Relaxed structures from a DFT study of Cd on Ta's site in SrBi2Ta2O9 (Cmc21)

They can include metastable forms and reference structures, such as a clean host or a free molecule. Learned potentials proposed many of the starting structures, and made any amorphous part.

A periodic cell (Bi16CdO72Sr8Ta15, charge +3), relaxed in HSE06 with forces of up to 0.26 eV/Å left:
112
Lattice="0 0 -11.1166 0 11.1055 -5.5583 12.5713 -2.7764 0" pbc="T T T"
O 10.356 8.385 -15.518
O 1.634 8.395 -15.423
O 6.068 8.613 -15.077
O 12.531 3.955 -14.088
O 8.6 4.585 -14.066
Sr 12.487 6.907 -14.051
Ta 10.461 4.161 -14.002
Ta 2.03 6.966 -14.02
O 3.88 7.556 -14.033
Bi 7.505 6.724 -13.468
Bi 5.027 3.982 -13.384
Bi 4.964 9.385 -13.439
O 10.39 2.74 -12.729
O 1.728 2.779 -12.674
O 2.045 5.559 -12.737
O 10.344 8.267 -12.704
O 10.847 5.546 -12.627
O 1.622 8.317 -12.609
O 6.28 2.647 -12.25
O 6.305 5.427 -12.277
O 6.159 8.119 -12.31
O 3.813 9.628 -11.685
O 0.172 10.168 -11.533
O 8.614 0.946 -11.35
O 12.485 1.661 -11.4
O 3.938 3.878 -11.362
Ta 2.073 4.151 -11.26
Sr 12.537 -1.347 -11.239
Ta 10.488 1.38 -11.209
Sr 12.518 4.105 -11.247
O 8.606 6.606 -11.175
Ta 10.41 6.933 -11.235
Ta 1.968 9.616 -11.15
Bi 7.559 -1.118 -10.682
Bi 5.028 1.719 -10.587
Bi 7.649 4.348 -10.617
Bi 5.028 6.939 -10.618
O 1.545 2.906 -10
O 10.396 2.858 -9.959
O 2.047 5.658 -9.977
O 10.864 0.061 -9.857
O 10.974 5.631 -9.899
O 10.614 8.368 -9.948
O 2.793 -0.166 -9.847
O 1.649 8.405 -9.823
O 6.302 0.21 -9.599
O 6.207 5.554 -9.488
O 6.248 8.358 -9.547
O 6.456 2.941 -9.423
O 4.066 2.568 -8.661
O 8.625 -0.958 -8.59
O 12.531 3.9 -8.589
O 8.694 4.656 -8.61
O 12.449 -1.748 -8.543
O 3.152 -0.598 -8.532
Ta 2.042 6.863 -8.454
O 3.867 7.254 -8.547
Ta 10.529 -1.408 -8.433
Cd 2.131 1.533 -8.436
Sr 0 4.127 -8.416
Ta 10.529 4.189 -8.443
Sr 12.487 7.018 -8.407
Bi 7.629 1.011 -7.947
Bi 7.562 6.775 -7.914
Bi 5.017 9.475 -7.892
Bi 5.32 3.814 -7.762
O 10.476 2.741 -7.15
O 10.534 8.262 -7.178
O 10.876 -0.019 -7.07
O 1.961 5.547 -7.127
O 10.926 5.535 -7.082
O 1.567 8.3 -7.125
O 6.176 -0.25 -6.94
O 1.532 2.812 -6.883
O 6.28 5.348 -6.831
O 6.229 8.096 -6.746
O 6.395 2.534 -6.615
O 3.963 3.951 -6.072
O 8.62 6.574 -5.872
O 3.874 9.069 -5.931
O 8.642 0.908 -5.762
Ta 2.037 9.582 -5.771
Ta 10.443 1.374 -5.664
Ta 2.078 4.139 -5.679
Ta 10.437 6.945 -5.669
Sr 12.539 -1.306 -5.588
O 12.557 1.667 -5.573
Sr 12.516 4.121 -5.644
O 0.051 10.041 -5.637
Bi 4.941 7.158 -5.166
Bi 7.534 -1.312 -5.085
Bi 5.056 1.492 -5.014
Bi 7.585 4.291 -4.97
O 2.134 0.088 -4.429
O 10.355 2.864 -4.378
O 2.174 5.698 -4.37
O 10.843 0.049 -4.274
O 10.816 5.597 -4.319
O 1.865 2.883 -4.223
O 6.296 0.063 -4.043
O 6.339 5.739 -3.978
O 6.289 2.882 -3.906
O 8.624 -1.174 -3.08
O 0.048 1.202 -2.962
Ta 10.485 -1.367 -2.899
Ta 2.121 1.41 -2.874
Sr 12.569 1.389 -2.894
O 3.985 1.682 -2.945
Bi 7.51 1.201 -2.264
O 10.816 -0.052 -1.533
O 2.12 0.003 -1.472
O 6.278 -0.193 -1.239

A periodic cell (Bi16CdO72Sr8Ta15, charge +1), relaxed in HSE06:
112
Lattice="0 0 -11.1166 0 11.1055 -5.5583 12.5713 -2.7764 0" pbc="T T T"
O 10.583 8.449 -15.465
O 1.746 8.394 -15.422
O 6.321 8.472 -15.082
O 12.525 3.964 -14.128
O 8.655 4.6 -14.111
O 3.956 7.314 -14.059
Ta 10.525 4.194 -13.983
Ta 2.117 6.945 -14.025
Sr 0.111 9.681 -13.978
Bi 7.579 6.783 -13.52
Bi 5.069 3.987 -13.371
Bi 5.023 9.486 -13.433
O 10.437 2.704 -12.782
O 2.022 5.469 -12.81
O 10.245 8.279 -12.711
O 1.717 2.71 -12.642
O 10.874 5.525 -12.634
O 1.671 8.214 -12.599
O 6.226 2.516 -12.293
O 6.39 5.425 -12.323
O 6.291 8.184 -12.327
O 8.671 0.949 -11.438
O 3.953 3.9 -11.441
Bi 4.952 1.06 -11.265
O 12.525 1.656 -11.337
O 12.514 7.22 -11.34
O 3.985 9.256 -11.298
Ta 2.16 9.71 -11.272
Sr 0.091 1.414 -11.177
Ta 10.514 1.392 -11.208
Ta 2.12 4.168 -11.246
O 8.665 6.415 -11.227
Sr 0.025 6.932 -11.21
Ta 10.561 6.966 -11.208
Bi 7.572 -1.183 -10.749
Bi 7.733 4.58 -10.679
Bi 5.076 7.065 -10.71
O 2.148 0.067 -10.146
O 10.417 2.901 -10.006
O 2.117 5.694 -10.025
O 10.447 8.413 -9.958
O 1.675 2.956 -9.904
O 6.245 0.149 -9.82
O 10.818 0.085 -9.82
O 10.927 5.62 -9.845
O 1.647 8.391 -9.838
O 6.328 8.418 -9.58
O 6.341 5.635 -9.499
O 5.239 2.524 -9.431
O 12.377 -1.758 -8.625
O 8.532 -0.921 -8.579
O 4.521 1.874 -8.551
O 8.683 4.627 -8.557
O 3.964 7.321 -8.564
Cd 2.273 1.426 -8.476
O 12.568 3.892 -8.54
Ta 2.083 6.978 -8.496
Ta 10.345 -1.34 -8.389
Sr 0.057 4.162 -8.442
Ta 10.531 4.188 -8.449
Sr 0.046 9.757 -8.438
Bi 4.991 9.392 -8.036
Bi 7.571 1.233 -7.809
Bi 7.667 6.838 -7.836
Bi 5.035 4.285 -7.622
O 2.142 -0.267 -7.187
O 10.462 2.682 -7.244
O 2.116 5.504 -7.211
O 10.495 8.287 -7.189
O 10.952 -0.088 -7.082
O 10.893 5.51 -7.062
O 1.691 8.266 -7.109
O 1.61 2.825 -6.962
O 6.281 -0.078 -6.806
O 6.355 2.814 -6.756
O 6.296 8.244 -6.79
O 6.359 5.593 -6.654
O 8.668 0.999 -5.942
O 3.995 9.422 -5.883
O 8.698 6.679 -5.792
O 0.011 9.96 -5.791
Ta 10.544 1.433 -5.665
O 12.522 1.713 -5.717
O 3.979 3.966 -5.721
Ta 2.082 4.163 -5.704
Sr 0.053 6.977 -5.65
Ta 10.574 6.952 -5.666
Ta 2.129 9.718 -5.7
Sr 0.079 1.399 -5.629
Bi 7.59 -1.218 -5.116
Bi 5.129 1.608 -5.077
Bi 5.1 7.16 -5.109
Bi 7.652 4.365 -5.028
O 2.105 0.089 -4.444
O 10.362 2.882 -4.442
O 2.032 5.679 -4.417
O 10.864 0.083 -4.319
O 1.737 2.874 -4.271
O 10.881 5.633 -4.302
O 6.37 0.153 -4.057
O 6.385 2.914 -3.968
O 6.369 5.743 -3.969
O 8.664 -0.967 -3.035
O 0 1.179 -3.039
O 3.976 1.725 -2.987
Ta 10.534 -1.346 -2.877
Ta 2.116 1.406 -2.92
Sr 0.042 4.194 -2.861
Bi 7.672 1.214 -2.386
O 2.086 -0.097 -1.722
O 10.917 -0.048 -1.519
O 6.327 -0.147 -1.364

A periodic cell (Bi16CdO72Sr8Ta15, charge +3), relaxed in r2SCAN with forces of up to 0.16 eV/Å left:
112
Lattice="0 0 -11.1166 0 11.1055 -5.5583 12.5713 -2.7764 0" pbc="T T T"
O 10.347 8.409 -15.524
O 1.634 8.418 -15.413
O 6.22 8.414 -15.072
O 12.527 3.954 -14.083
O 3.916 7.576 -14.077
Ta 10.446 4.17 -13.987
O 8.584 4.611 -14.033
Sr 12.481 6.907 -14.037
Ta 2.076 6.988 -14.022
Bi 5.061 9.528 -13.557
Bi 5.035 3.949 -13.468
Bi 7.494 6.749 -13.521
O 10.356 2.712 -12.737
O 1.723 2.777 -12.658
O 2.084 5.558 -12.739
O 10.324 8.248 -12.708
O 10.842 5.538 -12.601
O 1.647 8.335 -12.62
O 6.331 2.694 -12.266
O 6.192 8.207 -12.31
O 6.249 5.491 -12.224
O 3.829 9.727 -11.751
O 0.167 10.162 -11.499
O 12.479 1.666 -11.371
O 8.567 0.955 -11.277
O 3.963 3.803 -11.347
Ta 2.097 4.142 -11.254
Sr 12.54 -1.335 -11.225
Ta 10.454 1.382 -11.202
Sr 12.536 4.123 -11.244
O 8.559 6.595 -11.164
Ta 10.37 6.936 -11.229
Ta 2.003 9.646 -11.168
Bi 7.537 -1.205 -10.692
Bi 7.64 4.28 -10.719
Bi 5.027 6.93 -10.72
Bi 4.996 1.665 -10.632
O 1.558 2.916 -9.964
O 10.371 2.883 -9.969
O 2.101 5.677 -9.998
O 2.798 -0.091 -9.926
O 10.956 5.645 -9.88
O 10.562 8.389 -9.946
O 10.841 0.069 -9.827
O 1.715 8.428 -9.821
O 6.277 8.284 -9.565
O 6.514 2.809 -9.482
O 6.116 5.434 -9.453
O 6.096 -0.03 -9.423
O 4.108 2.45 -8.653
O 8.585 -1.004 -8.556
O 3.106 -0.568 -8.592
O 12.534 3.913 -8.604
O 8.652 4.639 -8.607
O 12.447 -1.747 -8.522
Ta 10.506 4.204 -8.457
Ta 2.069 6.87 -8.464
O 3.905 7.26 -8.494
Ta 10.507 -1.398 -8.43
Sr 12.559 1.364 -8.418
Cd 2.129 1.524 -8.389
Sr 12.491 7.023 -8.419
Bi 7.66 1.052 -7.911
Bi 5.352 3.884 -7.868
Bi 7.584 6.782 -7.938
Bi 5.014 9.453 -7.905
O 10.463 2.738 -7.162
O 10.514 8.251 -7.184
O 10.852 -0.021 -7.052
O 1.957 5.543 -7.136
O 10.908 5.538 -7.071
O 1.573 8.301 -7.131
O 1.497 2.824 -6.874
O 6.237 -0.168 -6.771
O 6.317 5.396 -6.764
O 6.454 2.602 -6.651
O 6.288 8.14 -6.733
O 3.981 3.946 -6.107
O 3.901 9.077 -5.899
O 8.611 0.938 -5.78
O 8.593 6.58 -5.837
Ta 2.049 9.58 -5.782
Ta 10.445 1.393 -5.657
Ta 2.105 4.154 -5.683
Ta 10.428 6.948 -5.666
Sr 12.518 -1.3 -5.575
O 12.539 1.679 -5.556
Sr 12.515 4.139 -5.636
O 0.05 10.051 -5.645
Bi 7.524 -1.329 -5.153
Bi 4.959 7.071 -5.192
Bi 5.081 1.46 -5.089
Bi 7.607 4.268 -5.027
O 2.166 0.135 -4.451
O 10.313 2.892 -4.389
O 2.2 5.725 -4.394
O 10.802 0.069 -4.251
O 10.807 5.607 -4.303
O 1.88 2.918 -4.208
O 6.271 0.013 -3.99
O 6.33 2.828 -3.923
O 6.284 5.643 -3.949
O 8.58 -1.146 -3.001
O 0.05 1.212 -2.963
Ta 10.444 -1.36 -2.886
Ta 2.134 1.421 -2.883
Sr 12.563 1.397 -2.875
O 4.011 1.731 -2.941
Bi 7.523 1.156 -2.296
O 10.795 -0.053 -1.503
O 2.149 0.003 -1.494
O 6.221 -0.146 -1.162
